First-principles data

HfZr<sub>2</sub>TiO<sub>8</sub> (space group Amm2), under 16 GPa pressure | GLLB-SC | theoretical band gap E<sub>g</sub>: 4.9 eV
Mg2CdZnO4 (space group P4mm) | r²SCAN (remark: without LO-TO splitting) | maximum zone-center phonon frequency (no LO-TO splitting): 587 cm^-1
Nd<sub>2</sub>Ir<sub>2</sub>O<sub>7</sub> pyrochlore, (001) biaxial strain, ε = +1.5% | GGA-PBE | density ρ: 9.107 g cm⁻³ | avg. NN distance r<sub>NN</sub>: 2.102 Å | smallest first-neighbour distance of neodymium: 2.265 Å | maximum first-shell Nd–neighbour separation r<sub>max</sub>: 2.552 Å | (001) out-of-plane strain: -1.486 %
ordered Hg<sub>0.5</sub>Zn<sub>0.5</sub>Se (space group P3m1) | Stillinger-Weber (force field) (remark: without LO-TO splitting) | maximum zone-center phonon frequency (no LO-TO splitting): 317 cm^-1
LiPdIn<sub>2</sub> (space group Fm-3m) | PET-OMat-S (machine-learned potential) | average volume per atom: 18 Å³/atom
CuBiH<sub>4</sub> (space group Cmmm), under 3 GPa pressure | PBE+D3(BJ) | lattice constant a: 6.053 Å | density ρ: 7.417 g cm⁻³ | maximum first-shell H–neighbour separation r<sub>max</sub>: 2.122 Å
SnZn<sub>3</sub>S<sub>4</sub> (space group Cmmm) | GGA-PBEsol | average volume per atom: 18 Å³/atom
Sc<sub>2</sub>BiAlO<sub>6</sub> (space group R3) | GGA-PBEsol | density ρ: 6.093 g cm⁻³ | avg. NN distance r<sub>NN</sub>: 2.004 Å | lattice constant a: 5.345 Å | lattice parameter c: 13.94 Å | average Al-site bond length (6 nearest neighbors): 1.939 Å
Li2TaNbO6 (space group R-3), +3% uniaxial strain along [0001] | HSE06@PBE | theoretical smallest valence-to-conduction band gap at the same k-point: 4.779 eV
Co (space group Fm-3m) | r²SCAN | average volume per atom: 11 Å³/atom [measured: volume 11.13 Å³/atom (291 K, diffraction)]
LaSnPt<sub>2</sub> (space group P4/mmm) | PET-MAD-S 1.6 (machine-learned potential) | G<sub>VRH</sub>: 12.34 GPa | Young's modulus (Voigt–Reuss–Hill average): 35.58 GPa | elastic tensor component C<sub>11</sub>: 126.6 GPa | elastic tensor component C<sub>12</sub>: 99.03 GPa | elastic tensor component C<sub>13</sub>: 82.65 GPa | elastic tensor component C<sub>33</sub>: 137.5 GPa
IrPt<sub>2</sub> (space group Immm), (001) biaxial strain, ε = +1% | GGA-PBE | lattice constant a: 2.827 Å | unit-cell edge length b: 3.953 Å | lattice parameter c: 8.255 Å | density ρ: 20.96 g cm⁻³ | avg. NN distance r<sub>NN</sub>: 2.739 Å | smallest first-neighbour distance of iridium: 2.765 Å
cuprite (Cu<sub>2</sub>O), ε_[111] = +3%, uniaxial | WC | theoretical band gap E<sub>g</sub>: 0.5 eV [measured: unstrained Cu2O (cuprite, Pn-3m): band gap 2.0 eV]
Ag (space group Fm-3m) | GGA-PBE | average volume per atom: 18 Å³/atom [measured: volume 16.87 Å³/atom (diffraction)]
VPbS2 (space group P63/mmc) | rev-vdW-DF2 | average volume per atom: 21 Å³/atom
ZrSiS (space group P4/nmm), ε_[100] = +1.6%, uniaxial | GGA-PBEsol | theoretical band gap E<sub>g</sub>: 0.0 eV [measured: unstrained ZrSiS (tetragonal layered, P4/nmm): band gap 0 eV (metallic, no gap)]
KGaSTe (space group R3m) | revPBE+D3(BJ) | electron effective mass: 0.14 m_e
WHfO4 (space group P-6m2) | PBE+D3(BJ) | average volume per atom: 12 Å³/atom
ordered Mg<sub>0.5</sub>Zn<sub>0.5</sub>O (space group P-3m1), ε_[11-20] = +1.2%, uniaxial | PET-MAD-S 1.6 (machine-learned potential) | frequency of the lowest Γ-point optical mode (negative values denote imaginary frequencies): 82.93 cm^-1
SnPtS<sub>4</sub> (space group P2/m) | GGA-PBE | m<sub>h</sub>* (harmonic average over directions): 0.501 m_e
NiCuSe2S2 (space group P2/m), +2.25% shear strain between [010] and [100] | SevenNet-0 (machine-learned potential) | energy difference ΔE with respect to the unstrained lattice: 0.119 meV per atom | σ<sub>shear</sub>: 0.101 GPa
MnFeP2 (space group Pmc21) | AM05 | total magnetic moment per atom: 0.2 μB/atom
YAlN2 (space group P3m1), on the lattice of InAlN2 | GGA-PBEsol | avg. NN distance r<sub>NN</sub>: 1.931 Å | average Y-site bond length (4 nearest neighbors): 2.137 Å
HfZr<sub>2</sub>Nb<sub>2</sub>O<sub>10</sub> (space group R-3m) | vdW-DF-C09 (remark: doubtful) | average DOS within approximately ±0.4 eV of the Fermi level: 0.518 states/eV per atom